Computed values

Within PBE+D3(BJ), Bi$_{2}$O$_{2}$Te (I4/mmm, tetragonal) is found to have a formation energy of -0.95 eV atom⁻¹.
Hf$_{2}$Nb$_{2}$C$_{2}$PN (I4/mmm, tetragonal) was studied in PET-OMat-S (machine-learned potential), where its formation energy equals -0.78 eV atom⁻¹.
Within DFT-r2SCAN, HfSiO$_{4}$ (I4$_{1}$/amd, tetragonal) (remark: doubtful: it includes the strain energy of another functional's geometry) is found to have a formation energy of -3.52 eV atom⁻¹. Measurements on it find a formation enthalpy of -2050 kJ/mol (powder, 298 K, drop solution calorimetry).
FeSi-type OsSi (P2$_{1}$3, cubic) was studied in SevenNet-0+D3(BJ) (machine-learned potential), where its formation energy equals -0.54 eV atom⁻¹. As measured, OsSi (P213) has a formation enthalpy of -65.2 kJ/mol (298 K).